Simulation summary

formula, symmetry, case, method, remark, result, experiment
ScRuRhGa, F-43m, -, HISS, -, elastic stiffness constant C44 87.21 GPa; ν (Hill average) 0.295; longitudinal sound speed in the polycrystalline material 5.910 km s⁻¹; transverse wave speed c_T in a polycrystalline solid 3.187 km s⁻¹; θ_D from elastic constants 432.9 K, -
VPd2Cu, P4/mmm, -, LDA, without LO-TO splitting, ω_max(Γ) 276 cm-1, -
ZnGeP2, P-4m2, +3% biaxial strain in the (001) plane, LDA, -, mean atomic volume 20 Å³ per atom, unstrained ZnGeP2 (I-42d): volume = 20.05 Å³/atom (diffraction)
MnO, Cmc21, -, HSE06, doubtful: it relaxed to a cell whose proportions differ from the given one's by over 8%, mean atomic volume 13 Å³ per atom, MnO (Fm-3m): volume = 10.97 Å³/atom (diffraction)
Pb3SnTe4, R-3m, -, MACE-MPA-0 (machine-learned potential), -, lowest zone-center optical phonon frequency (negative if imaginary) 31.22 cm-1, -
Ti6CN5, P-6m2, -, PBEsol, -, mean atomic volume 10 Å³ per atom, -
α-N, Pa-3, at 1 gigapascals, r2SCAN+D3(BJ), doubtful: the result may have an error that comes from the set-up or the analysis, lowest zone-center optical phonon frequency (negative if imaginary) 30.35 cm-1, -
CaMnCr4Se8, F-43m, -, PBEsol, -, maximum site-projected spin moment 4.200 μB, -
Zr4B2TeSe, P-6m2, same cell size and shape as Zr4C2TeSe, N12, -, average DOS within approximately ±0.2 eV of the Fermi level 0.507 states/eV per atom, -
ScZn2, P6/mmm, -, PBEsol+U, -, average DOS within approximately ±0.4 eV of the Fermi level 0.687 states/eV per atom, -
CuCrO2, Cmcm, "ε_[100] = -1.5%, uniaxial", B3PW91, "doubtful: the step to a band edge, which was taken from another method's bands, may not hold here", theoretical E_gap 3.4 eV, unstrained CuCrO2 (R-3m): band gap = 3.2 eV
ScSbSeTe2, C2/m, -, rVV10, -, lowest zone-center optical phonon frequency (negative if imaginary) 39.20 cm-1, -
L10 AuCu, -, "ε_[100] = -1%, uniaxial", HSE06, -, average DOS within approximately ±0.2 eV of the Fermi level 0.188 states/eV per atom; Fermi-surface average of v_F 13.41 10⁵ m/s; strain energy per atom 0.820 meV atom⁻¹; axial stress under uniaxial loading (tensile positive) -1.991 GPa, -
Mg3Cu2Se5, R-3m, -, SOGGA, -, mean atomic volume 18 Å³ per atom, -
TaNbCo6, Fm-3m, +1% isotropic strain within the (110) plane, r2SCAN, -, theoretical E_gap 0.0 eV, -
K4Li4SeSTe2, I4mm, -, r2SCAN, -, electron effective mass 0.31 m₀, -
Cd2Hg2ZnS5, I-4m2, -1.5% biaxial strain in the (001) plane, r2SCAN, without LO-TO splitting, ω_max(Γ) 303 cm-1, -
Ti2LiSb3, P-4m2, on the lattice of Ti2ZnSb3, HSE06, -, average DOS within approximately ±0.2 eV of the Fermi level 0.290 states/eV per atom, -
Sc3NiAl3Si2, P-62m, -, r2SCAN, -, basal-plane ρ_e-ph at room temperature 24.92 μΩ cm; c-axis ρ_e-ph at room temperature 45.72 μΩ cm; λ_e-ph 0.309; conduction-electron mean free path at room temperature 7.738 nm, -
ScNi2Si2, I4/mmm, -, optPBE-vdW, -, theoretical E_gap 0.0 eV, -
InN, P-6m2, -, LDA, -, lowest zone-center optical phonon frequency (negative if imaginary) 207.5 cm-1, -
AgAlSiTe4, I-4, -, PBEsol, -, θ_D from elastic constants 202.1 K, -
CuAl3As2Se2, P-4m2, -, PBEsol, without LO-TO splitting, ω_max(Γ) 393 cm-1, -
Ca2SSe, R-3m, -1.5% biaxial strain in the (0001) plane, r2SCAN, -, strain energy per atom 4.080 meV atom⁻¹; average in-plane stress (tensile positive) -1.730 GPa, -